Within PBE, a neutral Hf interstitial in HfZrCN (R3m) (28-atom cell) is found to have a largest shift of a host atom of 0.513 Å.
Within LDA, a neutral Ga-on-Al antisite in GaAlPSb (Pmm2) (32-atom cell, from the pure elements) (remark: doubtful: it includes the strain energy of another functional's geometry) is found to have a formation energy of 0.27 eV.
Within PBE, a (110) film of CoFe intermetallic (ca. 8 Å thick, outermost iron exchanged for titanium) is found to have a work function of 4.25 eV.
Within LDA, palladium-site indium (InPd) in PdNiSi$_{2}$ (palladium nickel silicide) (P2$_{1}$/m) (site fraction 1/8) is found to have a density of states within about 0.4 eV of the Fermi level of 0.359 states/eV per atom.
A neutral vacant arsenic site (VAs) in CuAu-ordered Ga$_{2}$PAs (P-4m2) (vs. pure elements, 32 atoms/cell) was studied in PBEsol, where its formation energy equals 3.09 eV.
Experimentally, CdO (Fm-3m) has a mean surface energy of 0.5 J/m² (rough surface enthalpy from heat of dissolution of powder, heat of solution calorimetry). Within r²SCAN, a zinc blende cadmium monoxide(110) slab (thickness t = 3.5 Å) (remark: doubtful: it includes the strain energy of another functional's geometry) is found to have a surface energy of 0.88 J/m2.
The (001) surface of KNa2SbS4 (I-42m) (3.9 Å film) was studied in r²SCAN, where its electron affinity equals 3.61 eV.
A sheet of tungsten(IV) telluride was studied in PBE, where its electron affinity equals 3.46 eV.
Aluminum-site zinc (ZnAl) (site 1 of 3) in InAl$_{3}$N$_{4}$ (indium aluminum nitride) (P3m1) (site fraction 1/12) was studied in PBEsol, where its substitution energy equals 4.14 eV.
In experiments on bulk ZrNCl (R-3m), the band gap is 3.0 eV. A sheet of beta-zirconium chloronitride (layer count 1) was studied in HSEsol, where its calculated band gap equals 2.89 eV.
A sheet of 1T-TiSe2 (P-3m1) (2 layers) was studied in PBEsol, where its work function equals 5.41 eV.
A (110) film of elemental tantalum (ca. 14 Å thick, outermost tantalum exchanged for titanium) was studied in PBEsol, where its magnetic moment equals 0.32 μB/atom.
Within rigid-ion Morse (force field), Mg$_{3}$ZnSn$_{2}$Si$_{2}$O$_{12}$ (R3) is found to have an elastic Debye temperature of 573.3 K.
As measured, MoSSe (Janus 1H monolayer, P3m1) has an optical gap of 1.75 eV (monolayer, 77 K, photoluminescence). A sheet of MoSSe (C2/m) (layer count 1) was studied in rev-vdW-DF2, where its calculated band gap equals 1.67 eV.
HfZrCl$_{8}$ (hafnium zirconium chloride) (P2) was studied in PBE+D3(BJ), where its density equals 3.352 g/cm³, its mean distance to the nearest neighbour equals 2.386 Å, its lattice constant a equals 6.193 Å, its lattice constant b equals 7.395 Å, its lattice constant c equals 6.315 Å and its β of the conventional cell equals 108.6 °.
Within MACE-MPA-0 (machine-learned potential), the (101) surface of TiNiSi4 (P4/mmm) (6.3 Å film) is found to have a surface energy of 1.24 J/m2.
CsRbSnBr$_{2}$I$_{4}$ (Cm) was studied in PBE (remark: doubtful), where its hole mass (harmonic mean over directions) equals 1.432 m_e.
Within r2SCAN+rVV10, titanium monosilicide (Cmmm) is found to have a density of states within about 0.2 eV of the Fermi level of 0.540 states/eV per atom and a mean Fermi velocity of 4.818 10⁵ m/s.
Within PBE, TiMoN2 (P-6m2) is found to have an elastic constant C13 of 132.4 GPa, an elastic constant C33 of 713.4 GPa and an elastic constant C44 of 202.2 GPa.
Within AM05, potassium-site strontium (SrK) in RbKCl$_{2}$ (rubidium potassium chloride) (P4/mmm) (site fraction 1/8) (remark: doubtful: the moment doesn't fit the electron count, so bands are partly filled on this k-mesh) is found to have a net spin moment of the cell of 0.750 μB and a largest spin moment on one atom of 0.148 μB.
Within PBEsol, chlorine-site selenium (SeCl) in caesium silver indium chloride double perovskite (Fm-3m) (doped with 8.33% selenium) is found to have a net spin moment of the cell of 1 μB and a largest spin moment on one atom of 0.453 μB.
Within r²SCAN, the (110) surface of Cs2Pt3S2Se2 (Fmm2) (11.2 Å film) is found to have a work function of 3.96 eV.
a β-tritin tetranitride(0001) slab (thickness t = 3.4 Å) was studied in PBEsol, where its electron affinity equals 4.88 eV.
Experiment gives ZrTiO4 (alloy, Pbcn) a band gap of 3.65 eV (diffuse reflectance at room temperature). Within r2SCAN0, ZrTiO4 (Pmc21) is found to have a calculated band gap of 5.47 eV.
InAlN$_{2}$ (indium aluminum nitride) (Cm) was studied in PBEsol, where its lattice constant a equals 12.12 Å, its lattice constant b equals 3.307 Å, its lattice constant c equals 5.771 Å and its β of the conventional cell equals 117.7 °.
A neutral vacant sulfur site (VS) (site 5 of 6) in W$_{3}$MoS$_{6}$Se$_{2}$ (Cm) (36 atoms/cell) was studied in HSE06@PBE, where its calculated widest gap near the Fermi level equals 0.928 eV and its calculated gap between filled and empty levels equals 0.928 eV.
Within MACE-MPA-0 (machine-learned potential), a neutral vacant aluminum site (VAl) in SrCaAl$_{2}$O$_{6}$ (strontium calcium aluminum oxide) (P4/mmm) (vs. pure elements, 30 atoms/cell) is found to have a formation energy of 11.93 eV.
Sb$_{4}$SeS$_{2}$Te$_{3}$ (Cm) was studied in SevenNet-l3i5 (machine-learned potential), where its shear modulus (Hill average) equals 7.37 GPa, its Young's modulus (Hill average) equals 18.09 GPa, its highest zone-centre vibration of the computed cell equals 244.2 cm⁻¹ and its energy of mixing from Sb4Se3Te3 and Sb4S3Te3 in the P-1 structure equals -1.307 meV/atom.
The (110) surface plane of stishovite (silicon(IV) oxide) (thickness t = 14.8 Å) was studied in PBEsol, where its mean distance to the nearest neighbour equals 1.743 Å, its distance between the film's outermost nuclei equals 14.27 Å and its shortest distance between two atoms equals 1.675 Å.
Within LDA, Mo2S3Se (C2/m) is found to have a volume of 17.7 Å³/atom.
The (010) surface of WP2 (Cmc21) (16.6 Å film) was studied in PBE, where its density of states within about 0.2 eV of the Fermi level equals 0.323 states/eV per atom.
Within SevenNet-0 (machine-learned potential), LaScSi (lanthanum scandium silicide) (I4/mmm) is found to have a volume of 25.5 Å³/atom.